Calculated properties

In experiments on Zn0.75Mg0.25S (alloy, P63mc), the band gap is 3.95 eV (film, 300 K, optical transmission). When MgZn3S4 (P-43m) is calculated with DD-r²SCANH, the calculated min. direct gap is 4.133 eV.
When trigonal Mg5HgSe4Te2 (P3m1) is calculated with r²SCAN+rVV10, the hole effective mass (harmonic mean over directions) is 0.441 m_e.